DFT results

[r2SCAN+SOC] TaZrCu (100) surface (I4mm, No. 107), film 8.6 angstroms in thickness: work function = 3.83 eV
[r²SCAN] Ti3Pt2Pd3Si8 (Pm, No. 6), neutral Si vacancy (V_Si) (next to 3 Pd, 2 Pt, 5 Si and 3 Ti), calculated in a cell of 32 atoms: density of states within about 0.4 eV of the Fermi level = 0.460 states/eV per atom
[r²SCAN] Ga3SbAs2 (P3m1, No. 156), neutral Ga self-interstitial (Ga_i), 24-atom supercell, elemental reference states (remark: doubtful: it includes the strain energy of another functional's geometry): formation energy = 2.06 eV
[GGA-PBE] GaAlAsSb (R3m, No. 160), Se-for-As substitution (Se_As), (0001) biaxial strain ε_∥ = +2% (ordered-cell indexing), 1 of 7 sublattice sites: substitution energy = 0.27 eV
[PBEsol0] Sc2Se2Te (R3m, No. 160), neutral Se vacancy (V_Se) (3-fold site), 35-atom supercell at -1% (0001) epitaxial strain (remark: doubtful): net spin moment of the cell = 0.000 μB
[PET-MAD-S 1.6 (machine-learned potential)] Al4InP3Sb2 (Cm, No. 8): volume = 24.9 Å³/atom
[GGA-PBE] titanium monosilicide (010) surface (Cmmm, No. 65), film 6.3 angstroms in thickness: surface energy = 1.11 J/m2
[GGA-PBEsol] SrNiO2 (Cmcm, No. 63): lattice constant a = 3.661 Å, lattice constant b = 16.12 Å, lattice constant c = 3.707 Å, density = 5.414 g/cm³, mean distance to the nearest neighbour = 2.015 Å, shortest distance between two atoms = 1.865 Å; vs experimental value: a = 3.581, b = 16.362, c = 3.915 Å (diffraction, on the paper's own axes)
[CHGNet 0.3.0 (machine-learned potential)] NbO2 (C2/m), (100) surface, 18.5 Å film: surface energy = 0.91 J/m2
[GGA-PBEsol] SnGe2N4 (Imma, No. 74), O-for-N substitution (O_N) (next to 3 Ge and 1 Sn), site fraction 1/16 (remark: doubtful): substitution energy = -1.92 eV
[GGA-PBEsol] aluminium niobate (Pnc2, No. 30): shear modulus (Hill average) = 80.34 GPa, Young's modulus (Hill average) = 212.6 GPa, hole mass (harmonic mean over directions) = 1.944 m_e
[SevenNet-0+D3(BJ) (machine-learned potential)] willemite-II Si3N4 (I-43d), Ge substituting for Si, 1 in 12: substitution energy = 2.38 eV